Crystal & Space group & System & Functional & Remark & Computed band-gap energy [eV] & experiment \\
\hline
Mg3TeO6 & R-3, no. 148 & - & HSE06@PBE & - & 4.89 & - \\
MnNiCl2I2 & Cm, no. 8 & two-dimensional crystal, layer count 1 & LDA & - & 0.00 & - \\
TiTaAl4 & P2/m & (100) surface, 18.1 Å film & LDA & - & 0.00 & - \\
orthorhombic WP (001) surface & - & slab thickness = 6.2 Å & r2SCAN & - & 0.00 & bulk WP (B31, Pnma): band gap 0 eV (a metal, no gap) \\
Y4O3S3 & Pm & - & PBEsol0 & - & 3.90 & - \\
Co2AsSb (010) surface & Cm, no. 8 & slab thickness = 11.0 Å & r2SCAN & - & 0.00 & - \\
3R-MoTe2 & - & two-dimensional crystal, layer count 1 & GLLB-SC & - & 1.61 & MoTe2 (2H, P63/mmc): optical gap 0.96 eV (few layers, film, 3 layers, 8 K, FTIR transmittance) \\
SnSb2Te4 & R-3m, no. 166 & two-dimensional crystal, layer count 1 & LDA & - & 0.58 & - \\
CrF2 (001) surface & P21/c, no. 14 & slab thickness = 11.8 Å & RPBE & - & 0.00 & - \\
ScAlN2 & P3m1, no. 156 & - & HSE06 & - & 4.57 & - \\
Zr2AlN & P63/mmc & - & LDA & - & 0.00 & - \\
VSn3O8 & Immm, no. 71 & - & HSEsol & - & 2.96 & - \\
Ba2PbZn3O6 & C2, no. 5 & - & PBE0@PBE & - & 4.38 & - \\
SiO2 & - & (001) film, about 9 Å thick & HSE06@PBE & - & 5.55 & - \\
wurtzite GaN & P63mc & (10-10) surface, 8.3 Å film & PBE0@PBE & - & 3.57 & bulk GaN (2H, P63mc): band gap 3.39 eV (300 K) \\
Na2CuInP2 & P-4m2 & (001) surface, 14.2 Å film & PBE & doubtful: the gap is so narrow that the bands may be crossed or inverted & 0.08 & - \\
AgP2BiSe6 & P21 & - & r²SCAN+rVV10 & - & 2.01 & AgP2BiSe6 (R-3): band gap 1.6 eV (an indirect gap, at 20 K, by optical transmission, on a thin flake) \\
Li3As & P6/mmm & - & PBE+D3(BJ) & - & 0.88 & - \\
MoReS4 & Cm, no. 8 & - & PW91 & - & 0.00 & - \\
SrRu2As2 (100) surface & I4/mmm, no. 139 & slab thickness = 8.3 Å & PBE & - & 0.00 & bulk SrRu2As2 (I4/mmm): band gap 0 eV (a metal, no gap) \\
InGaPSb (11-20) surface & R3m, no. 160 & slab thickness = 6.4 Å & HSE06+D3(BJ) & - & 0.82 & - \\
Ta3Mo3N4 & P4mm & (110) surface, 6.4 Å film & r²SCAN+rVV10 & - & 0.00 & - \\
3C-SiC & F-43m & (110) surface, 13.9 Å film, hydrogen-capped & HSE06 & - & 2.60 & bulk SiC (3C, F-43m): band gap 2.36 eV (298 K) \\